Computed values

Zr₆Ag₃Al₂In (Cmmm, No. 65) by AM05 -> mean density of states in a window of roughly ±0.4 eV centred on E_F 0.776 states/eV per atom
Ge₅SnS₅Te (P3m1, No. 156), (0001) biaxial strain, ε_∥ = -3.6%, ε_⊥ = 0 by rVV10 -> average nearest-neighbor distance ⟨d_NN⟩ 2.601 Å, min. Sn–1NN distance 2.992 Å, largest Sn–ligand distance in the first coordination shell 2.992 Å
BaSrO₄ (Cmmm, No. 65), (100) biaxial strain, ε_∥ = +1%, ε_⊥ = 0 by r2SCAN+D4 -> static dielectric constant 20.2
LaCuO₃ (R3̄c, No. 167), uniaxially strained by +2.4% along [112̄0], zero transverse strain by PBEsol+DMFT -> maximum long-time d-shell magnetic moment in the paramagnetic phase 0.106 μB, largest instantaneous d-shell moment m_inst 0.938 μB, quasi-particle mass in units of the bare band mass 1.326
YPt₂Pd (Cmmm, No. 65) by HSEsol -> mean density of states in a window of roughly ±0.4 eV centred on E_F 0.455 states/eV per atom
NiB₂ (Pmmn, No. 59) by DFT (r2SCAN) -> minimum optical phonon frequency ω_min at the Γ point (imaginary modes negative) 148.1 cm^-1
HfNbMoN₃ (P312, No. 149) by DFT (PBEsol) -> C33 771.7 GPa, C44 265.1 GPa, VRH Poisson's ratio 0.236, longitudinal sound velocity v_l (polycrystalline) 7.480 km s⁻¹, transverse wave speed c_T in a polycrystalline solid 4.398 km s⁻¹, θ_D from elastic constants 659.2 K
CuBS₂ (I4̄2d, No. 122) by SevenNet-0+D3(BJ) (machine-learned potential) -> E_form -0.46 eV/atom
Mg₂GeZnO₄ (Pmm2, No. 25) by DFT (r2SCAN) -> cell volume per atom 11.2 Å^3/atom
Sn3C3Si2 (P3m1) by DFT (PBEsol) -> cell volume per atom 16.5 Å^3/atom
NaLuAs₂O₇ (C2, No. 5) by r2SCAN+D3(BJ) (remark: doubtful) -> hole effective mass (harmonic mean over directions) 3.910 m_e
Hf₃Ru₂Au (P4/mmm, No. 123) by hybrid DFT (HSE06) -> cell volume per atom 17.8 Å^3/atom
Ga3B2P3Sb2 (R3m), +1% biaxial strain in the (0001) plane, other dimensions held by optB86b-vdW -> mean density of states in a window of roughly ±0.2 eV centred on E_F 0.109 states/eV per atom
CsKWO2F4 (Cm) by PET-MAD-S 1.6 (machine-learned potential) -> cell volume per atom 17.9 Å^3/atom
BeHgZn₃S₃Te₂ (Cm, No. 8) by optPBE-vdW -> E_form -0.56 eV/atom
AgIr₂CuAl₄ (P4mm, No. 99) by r2SCAN+D3(BJ) -> cell volume per atom 13.8 Å^3/atom
Mo2IrNi (Pmmm) by DFT (r2SCAN) -> volumetric mass density 13.17 g cm⁻³, average nearest-neighbor distance ⟨d_NN⟩ 2.626 Å, cell parameter a 2.709 Å, length of lattice vector b 3.881 Å, lattice constant c 5.312 Å, avg. NN distance at the Ir site (12 neighbors) 2.713 Å
Zr₂Co (I4/mcm, No. 140) by MACE-MPA-0 (machine-learned potential) -> cell volume per atom 18.5 Å^3/atom [experiment: volume = 18.62 Å³/atom (diffraction)]
PtNi₃O₆ (R3, No. 146), biaxially strained by +3% in the (0001) plane by DFT (r2SCAN) -> cell parameter a 5.141 Å, lattice constant c 13.06 Å, volumetric mass density 7.783 g cm⁻³, average nearest-neighbor distance ⟨d_NN⟩ 1.948 Å, min. O–1NN distance 1.922 Å, largest O–ligand distance in the first coordination shell 2.185 Å
SrCuZnGa (R3m, No. 160) by HISS -> calculated VBM–CBM gap 0.00 eV
Ba₄Te₃O (Pm3̄m, No. 221) by PET-OMAD-S (machine-learned potential) (remark: doubtful: the cell and its end members may not have kept one structure) -> enthalpy of mixing ΔH_mix from the Fm3̄m end members BaO and BaTe 311.0 meV atom⁻¹
AsS₂ (C2, No. 5) by DFT (LDA) (remark: doubtful: it relaxed to a cell whose proportions differ from the given one's by over 8%) -> cell volume per atom 20.0 Å^3/atom
LaCuSnS3 (Ama2) by DFT (PBEsol) -> compression modulus 36 GPa
Ga₄Te₃Se (Pm, No. 6) by PBEsol+D3(BJ) -> cell volume per atom 26.8 Å^3/atom